First-principles data

## CV2 (P-3m1), +2.4% [0001] uniaxial strain
hybrid DFT (HSE06) results
volume: 10.6 Å3/atom
expt.: unstrained CV2 (Pbcn): volume = 10.99 Å³/atom (diffraction)

## InGaAlSb3 (Cm), +3% uniaxial strain along [001], other dimensions held
hybrid DFT (HSE06) results
computed minimum vertical band gap: 0.760 eV
ΔE vs. the undeformed cell: 6.758 meV/atom
uniaxial tensile stress (negative in compression): 2.302 GPa

## Y3Ru2Al (P4/mmm)
DFT (r2SCAN) results
incompressibility: 94 GPa

## TaRhCoZn (F-43m)
WC results
computed bandgap energy: 0.00 eV

## Ga6AlNSb6 (Imm2)
DFT (r2SCAN) results
volume: 25.6 Å3/atom

## Ar (Fm-3m), P = 4 GPa
GW (G₀W₀@HSE06) results
computed bandgap energy: 13.79 eV
expt.: Ar (solid) at ambient pressure: band gap = 14.2 eV (direct)

## Nb2Ru5 (R-3m)
hybrid DFT (HSE06) results
volume: 14.5 Å3/atom

## Hf2PtS6 (R-3)
r2SCAN+D3(BJ) results
ρ: 6.463 g/cm³
mean NN distance: 2.448 Å
a: 6.116 Å
c: 17.71 Å
mean bond length between the S site and its 3 nearest neighbours: 2.495 Å

## HgCd2SnS4 (Cmmm), lattice parameters set to HgPb2SnS4 values
DFT (r2SCAN) results
mean density of states in a window of roughly ±0.2 eV centred on EF: 0.180 states/eV per atom

## YSc4GaN6 (P2/m)
DFT-PBEsol results
computed bandgap energy: 0.19 eV

## SnTiH6 (Fm-3m)
DFT (LDA) results
incompressibility: 40 GPa

## CaAuIn (Pnma), at 3 GPa
DFT-PBEsol results
mean density of states in a window of roughly ±0.4 eV centred on EF: 0.435 states/eV per atom